First-principles data

With r²SCAN+U, we obtain for Be2AlVO6 (space group P-1) a mean atomic volume of 8 Å³ per atom.

Calculations on TlYO2 (space group P63/mmc) with DFT (PBE) yield a mean atomic volume of 17 Å³ per atom.

With DFT (PBE), we obtain for Co2TaSn (space group I4/mmm) a mean atomic volume of 15 Å³ per atom.

With r2SCAN meta-GGA, we obtain for R-niobia a mean atomic volume of 14 Å³ per atom. In experiments on Nb2O5 (C2/m), the volume is 14.64 Å³/atom (diffraction).